At the rSCAN level, monoclinic Zr₂ZnMgO₆ (Cm) shows a calculated band gap of 3.21 eV. According to HSE06@PBE, monoclinic I₂O₅ (P2₁/c) (+3% biaxial strain in the (010) plane, other dimensions held) has a calculated band gap of 4.05 eV. At the HSE06@PBE level, monoclinic SnCdGe₂O₄ (Cm) shows a calculated band gap of 1.69 eV. According to HSE, trigonal Se (P3₁21) (+2% biaxial strain in the (0001) plane, other dimensions held) has a calculated band gap of 1.23 eV. When unstrained Se (P3121) is measured, the band gap is 1.8 eV (298 K). According to GGA-PBE, orthorhombic AlGaFe₄B₄ (Cmmm) (no spin) has a calculated band gap of 0.00 eV. At the mBJ level, MgZnO2 (R-3m) (-1% biaxial strain in the (0001) plane) shows a calculated band gap of 3.98 eV. As measured, MgZnO2 (alloy, P63mc) has a band gap of 4.5 eV (film). According to GGA-PBE, rhombohedral Ru₄Ge₃Si (R3) (remark: doubtful: the gap is so narrow that the bands may be crossed or inverted) has a calculated band gap of 0.13 eV. According to HSE06@PBE, orthorhombic NbAlO₄ (Cmmm) (+0.8% biaxial strain in the (010) plane) has a calculated band gap of 3.41 eV. At the HSE06@PBE level, In2PAs (Cm) shows a calculated band gap of 0.76 eV. At the LDA level, Ge4N4OS (Cm) (-2% uniaxial strain along [010]) shows a calculated band gap of 2.74 eV. At the HSE06@PBE level, orthorhombic La₄N₂Se₃ (Pnnm) shows a calculated band gap of 2.02 eV. At the PBE0 level, NaCl-type SrSe shows a calculated band gap of 4.13 eV. Experimentally, it has a band gap of 3.81 eV (NaCl structure, 2 K, indirect, X-Gamma). According to optB88-vdW, scheelite HfGeO₄ (+6.75% shear strain between [100] and [001]) has a calculated band gap of 4.30 eV. At the HSE level, SrPbAsI (Pmm2) shows a calculated band gap of 0.64 eV. According to HSE, SnPtS4 (P2/m) has a calculated band gap of 1.34 eV. At the LDA level, monoclinic CuNiTi₂ (P2₁/m) (+1.5% uniaxial strain along [001]) shows a calculated band gap of 0.00 eV. At the GGA-PBE level, InBSb2 (P-4m2) (+1% biaxial strain in the (001) plane) shows a calculated band gap of 0.00 eV. At the GGA-PBE level, tetragonal Y₂ScO₄Cl (P4/mmm) shows a calculated band gap of 1.46 eV. According to B3LYP, trigonal GeBiSb₃S₇ (P3m1) has a calculated band gap of 1.40 eV. According to HSE06@PBE, cubic AlKO₂ (Fd3̄m) has a calculated band gap of 4.50 eV. At the HSEsol level, orthorhombic NbTaP₂ (Imm2) (remark: doubtful: the step to a band edge, which was taken from another method's bands, may not hold here) shows a calculated band gap of 0.00 eV. According to HSEsol, orthorhombic TiO₂ (Pbcn) (on the lattice of GeO2) has a calculated band gap of 4.23 eV. In the lab, TiO2 (Pbcn) shows an optical gap of 3.18 eV (nanostructure, roughly, taken as an indirect gap, at an unstated temperature, by EELS and diffuse reflectance, on a nanocrystalline powder). At the LAK level, rhombohedral PbSn₂Si (R3m) (on the lattice of Sn2GeSi) shows a calculated band gap of 0.00 eV. According to SCAN, HfCrCN (R3m) (on the lattice of HfWCN) has a calculated band gap of 0.00 eV. According to GGA-PBE, MgOsO3 (R-3) has a calculated band gap of 0.00 eV. According to PBE0@PBE, Li2AgAlN2 (Pmn21) (at 6 GPa) has a calculated band gap of 1.97 eV. At the PBE+D3 level, trigonal AlBP₂ (P3m1) shows a calculated band gap of 0.65 eV. According to GGA-PBE, orthorhombic Sn₂CTe₆ (C222) (at 3 GPa) has a calculated band gap of 0.00 eV. At the rVV10 level, PdSeS (P21/c) (+0.5% uniaxial strain along [001]) shows a calculated band gap of 0.00 eV. Measurements on unstrained PdSeS (PdS2 type) find a band gap of 0.65 eV. According to PBE0@PBE, cubic Si₃Ge₅ (P4̄3m) (+1% biaxial strain in the (001) plane) has a calculated band gap of 1.29 eV. According to PBE0@PBE, W2S3Se (P-3m1) (+2.4% biaxial strain in the (0001) plane, other dimensions held) has a calculated band gap of 1.79 eV. At the GGA-PBE level, ZrAl3-type TlPd₃ (+1.5% biaxial strain in the (110) plane) shows a calculated band gap of 0.00 eV.